DFT results

tetragonal Zr$_3$CN$_2$ (space group I4/mmm) / PET-OMat-S (machine-learned potential) / volume 12 Å³/atom
LiAsSe2 (space group C2/m) / HSE06@PBE (remark: doubtful: the step to a band edge, which was taken from another method's bands, may not hold here) / computed widest gap near the Fermi level 0.334 eV / computed gap between filled and empty levels 0.334 eV [expt.: LiAsSe2 (Cc): optical gap = 1.06 eV (at an unstated temperature)]
monoclinic Cd$_4$S$_2$SeTe(0 1 0) surface (space group Cm), 8.6 Å slab / PET-OMat-S+D3(BJ) (machine-learned potential) / surface energy 0.4 J/m2
trigonal InGaAlAs$_3$(11$\bar{2}$0) surface (space group P3m1), 8.3 Å slab / HSE06@PBE / computed smallest direct gap 1.763 eV
monoclinic ZrTi$_3$N$_4$ (space group C2/m) / DFT (PBEsol) / lattice constant a 10.07 Å / lattice constant b 3.038 Å / lattice constant c 5.288 Å / β of the conventional cell 99.97 °
tetragonal gamma-LiAlO$_2$(0 0 1) surface, 6.3 Å slab / WC / ionization potential 6.3 eV
Sn4TeSSe6 (space group Cm) / r²SCAN+D3(BJ) (remark: doubtful: it includes the strain energy of another functional's geometry) / energy of mixing from Sn2SSe3 and Sn2TeSe3 in the C2/m structure 9.269 meV/atom
tetragonal Hf$_8$Al$_3$Ga (space group P422) / AM05 / density of states within about 0.4 eV of the Fermi level 0.978 states/eV per atom
monoclinic Ga$_4$AlP$_4$Sb (space group Cm) / DFT (PBEsol) / hole mass (harmonic mean over directions) 0.290 m_e
Ni2AlAs (space group Pmc21) / DFT (PBE) / volume 14 Å³/atom
orthorhombic MgZn$_3$O$_4$(0 1 0) surface (space group Amm2), 7.8 Å slab / PET-OMAD-S (machine-learned potential) / surface energy 2.8 J/m2
rhombohedral MgHgSeTe(11$\bar{2}$0) surface (space group R3m), 6.7 Å slab / DFT (r2SCAN) / surface energy 0.3 J/m2
monoclinic TaAs$_2$ (space group C2/m) / PET-OMat-S (machine-learned potential) / volume 18 Å³/atom
triclinic InAl$_4$Sb$_5$ (space group P1), V$_{\mathrm{Al}}^{×}$ (site 4 of 4), 30-atom supercell, referenced to the pure elements / SevenNet-l3i5 (machine-learned potential) / formation energy 1.4 eV
NaLiTaNbO6 (space group R3) / DFT (PBE) / energy of mixing from NaLiNb2O6 and NaLiTa2O6 in the R3 structure -0.038 meV/atom
Ge$_3$Bi$_3$SbAs$_2$Se$_{12}$, ultrathin sheet / DFT (PBEsol) (remark: doubtful) / electron affinity 4.9 eV
NaCl-type InTe(0 0 1) surface, 9.4 Å slab / rVV10 / work function 4.8 eV
trigonal Ru$_3$CoAl$_6$ (space group P3m1), Co$_{\mathrm{i}}^{×}$, 30-atom supercell, referenced to the pure elements / DFT (PBEsol) / formation energy -1.8 eV
monoclinic Ta$_3$VSe$_8$ (space group C2/m) / DFT (LDA) (remark: doubtful: it includes the strain energy of another functional's geometry) / formation energy -0.8 eV/atom
YScN$_2$, (110) slab, ~10 Å thick ({100} of the parent cubic lattice), outermost Y replaced by Al / hybrid DFT (HSE06) / electron affinity 3.7 eV
tetragonal SnO, ultrathin sheet, 2 monolayers / DFT (LDA) / computed smallest direct gap 2.095 eV [expt.: bulk SnO (P4/nmm): smallest direct gap = 2.27 eV]
tetragonal NaLiLa$_2$Ti$_4$O$_{12}$ (space group I4/mmm) / vdW-DF2 / computed band gap 2.0 eV
trigonal NaCaLaI$_6$ (space group P312) / DFT (PBE) (remark: without LO-TO splitting) / highest zone-center phonon 151 cm-1
wurtzite GaP(11$\bar{2}$0) surface (space group P6$_3$mc), 7.8 Å slab / WC / ionization potential 5.5 eV [expt.: GaP (F-43m): ionisation energy = 6.01 eV]
tetragonal CuO(1 0 1) surface (space group P4$_2$/mmc), 5.0 Å slab / PBE+D3(BJ) (remark: doubtful: it includes the strain energy of another functional's geometry) / surface energy 0.8 J/m2
fcc Pd / DFT (r2SCAN) (remark: doubtful) / density of states within about 0.4 eV of the Fermi level 1.540 states/eV per atom
trigonal SnGe$_3$Si$_8$ (space group P3m1), V$_{\mathrm{Ge}}^{×}$ (site 1 of 3), 36-atom supercell, referenced to the pure elements / MACE-MPA-0 (machine-learned potential) / formation energy 2.6 eV
cubic MgAg$_2$Cd(1 1 0) surface (space group Fm$\bar{3}$m), 9.3 Å slab / DFT (PBEsol) / work function 4.3 eV
Bi$_2$Sb$_4$Se$_6$Te$_3$, ultrathin sheet / DFT (PBE) / electron affinity 4.5 eV
rhombohedral HfZrC$_2$ (space group R$\bar{3}$m), Ge$_{\mathrm{C}}$, 1/32 substitution / DFT (r2SCAN) / substitution energy 3.1 eV
diamond-cubic Ge(1 1 1) surface, H-capped slab of thickness 16.4 Å / WC / computed smallest direct gap 0.261 eV
MoFeGa (space group I4mm), (100) surface, 4.3 Å film / revPBE (remark: doubtful) / work function 3.6 eV